formula  symmetry  theory  result  measured
Cs1 S2 Sb1  P2<sub>1</sub>/c, monoclinic  LAK  average volume per atom 35.3 Å³/atom  volume 32.64 Å³/atom (diffraction)
langasite-type Sr<sub>3</sub>Ga<sub>3</sub>TaSi<sub>2</sub>O<sub>14</sub>  -  GGA-PBE  E<sub>form</sub> -2.66 eV/atom  -
alpha-Co<sub>2</sub>SiO<sub>4</sub>  -  HSE  calculated smallest direct gap 4.24 eV  -
LuCo3  R-3m  HSEsol  spin moment per Lu atom 0.32 μB; spin moment per Co atom 2.00 μB  -
Bi2 Ca1  Cmcm, orthorhombic  SCAN  average volume per atom 30.4 Å³/atom  volume 30.82 Å³/atom (diffraction)
Cl1 Li1 O4  Pnma, orthorhombic  GGA-PBEsol  lattice parameter a 8.656 Å; unit-cell parameter b 6.854 Å; unit cell dimension c 4.863 Å  a = 8.657, b = 6.913, c = 4.832 Å (diffraction, on the paper's own axes)
Ag5IO6  R-3c  revPBE+D3  E<sub>form</sub> -0.10 eV/atom  -
Cu1 Fe1 S2  I-42d, tetragonal  revPBE  lattice parameter a 5.318 Å; unit cell dimension c 10.485 Å  a = 5.299, c = 10.434 Å (chalcopyrite)